First-principles data

- Rh3IrAl4 in No. 123, at 10 GPa: r2SCAN meta-GGA V/N 12.7 Å3/atom
- RbZnSeH in No. 166: r2SCAN meta-GGA V/N 23.2 Å3/atom
- CoPt6In in No. 123, +1% biaxial strain in the (001) plane: MACE-MPA-0 (machine-learned potential) (remark: not the ground state) V/N 15.7 Å3/atom
- yttrium selenide fluoride in No. 12: SCAN+rVV10 V/N 21.0 Å3/atom; vs experiment: YSeF (Pnma): volume = 21.28 Å³/atom (diffraction)